{"compound": "bcc lithium", "method": "r2SCAN meta-GGA", "volume [Å³ per atom]": 21.0, "experiment": "volume 21.05 Å³/atom (20 K, diffraction)"}
{"compound": "AlInN2", "space_group": "R-3m", "method": "GGA-PBEsol", "bulk modulus [GPa]": 215}
{"compound": "nickeline (nickel arsenide)", "space_group": "P63/mmc", "system": "+2% biaxial (0001) strain at constant perpendicular cell length", "method": "r2SCAN meta-GGA", "density of states within about 0.2 eV of the Fermi level [states/eV per atom]": 0.557, "energy relative to the unstrained cell [meV/atom]": 11.80, "mean in-plane stress, positive in tension [GPa]": 6.264}
{"compound": "TiNbC", "space_group": "P3m1", "method": "r2SCAN meta-GGA", "density [g/cm³]": 6.246, "mean distance to the nearest neighbour [Å]": 2.153, "lattice constant a [Å]": 3.083, "lattice constant c [Å]": 4.934, "mean distance from the Nb site to its 3 nearest neighbours [Å]": 2.187}
{"compound": "Cd1 O4 Zn3", "space_group": "Pm-3m", "method": "GGA-PBE", "volume [Å³ per atom]": 11.2}
{"compound": "zinc germanium nitride", "space_group": "R3m", "method": "GGA-PBEsol", "elastic constant C44 [GPa]": 70.38, "Poisson's ratio (Hill average)": 0.292, "longitudinal speed of sound in a polycrystal [km/s]": 6.711, "transverse speed of sound in a polycrystal [km/s]": 3.636, "elastic Debye temperature [K]": 535.3}
{"compound": "Au2 Ga1 Hf1", "space_group": "Fm-3m", "method": "GGA-PBEsol", "lowest optical phonon at the zone centre (negative if imaginary) [cm⁻¹]": 88.53}
{"compound": "B2 YZn", "method": "SevenNet-0 (machine-learned potential)", "longitudinal speed of sound in a polycrystal [km/s]": 3.966, "transverse speed of sound in a polycrystal [km/s]": 1.908, "elastic Debye temperature [K]": 224.6, "experiment": "Debye temperature 307 K (from the elastic constants, on a single crystal)"}